Cu1 O4 Pb1 Ti1 (I4mm, no. 107)
functional: PBE+U
calculated band gap: 0.0 eV

N1 Ti1 V1 Zr1 (P6̄m2, no. 187), -3% (0001) biaxial strain
functional: DFT (PBE)
calculated band gap: 0.0 eV

Fe1 Ni2 Pt1 (Pmma, no. 51), under uniaxial strain of -1.2% in the [100] direction
functional: RPBE
calculated band gap: 0.0 eV

BiScO3 (Pm-3m)
functional: DFT (PBEsol)
calculated band gap: 0.8 eV

Ge1 O7 Si1 Y2 (Cm, no. 8), +1% (010) biaxial strain
functional: HSE06@PBE
calculated band gap: 6.1 eV

Ti1 V2 (Fd3̄m, no. 227), under uniaxial strain of +1.5% in the [111] direction
functional: WC
calculated band gap: 0.0 eV

3C-SiC (F-43m), +3% uniaxial strain along [110], other dimensions held
functional: PW91
calculated band gap: 1.2 eV
expt.: unstrained SiC (3C, F-43m): band gap 2.36 eV (298 K)

Cd2 Cl3 P3 Zr2 (C2/m, no. 12), under uniaxial strain of +3% in the [001] direction
functional: HSE06@PBE
calculated band gap: 1.4 eV

chalcopyrite ZnGeP₂ (I4̄2d, no. 122), -1% (001) biaxial strain
functional: DFT (PBE)
calculated band gap: 1.2 eV
expt.: unstrained ZnGeP2 (I-42d): band gap 2.0 eV (single crystal, absorption edge and electroreflectance)

Cd1 Pb1 Se2 (P4mm, no. 99), at a pressure of 2 GPa
functional: DFT-LDA
calculated band gap: 0.0 eV

wurtzite CdTe (P6₃mc, no. 186)
functional: HSE06@PBE
calculated band gap: 1.5 eV
expt.: CdTe (P63mc): band gap 1.47 eV (film, UV-Vis absorption)

Ge3Si5 (Pmm2)
functional: GFN1-xTB (tight binding)
calculated band gap: 0.3 eV

C3 Ge1 O8 (C2, no. 5), under uniaxial strain of +2% in the [100] direction
functional: HSEsol
calculated band gap: 6.4 eV

BaSrHfTiO6 (P4/nmm), -2.25% biaxial strain in the (001) plane, other dimensions held
functional: DFT (PBE)
calculated band gap: 1.9 eV

Ga1 In1 N2 (P4̄m2, no. 115), under uniaxial strain of +1.5% in the [001] direction
functional: GW (G0W0 from PBE)
calculated band gap: 0.8 eV
expt.: In0.5Ga0.5N (alloy, wurtzite, P63mc): band gap 1.75 eV (film, 295 K, optical absorption)

BaSrZr2O6 (Pmm2)
functional: RPBE
calculated band gap: 3.2 eV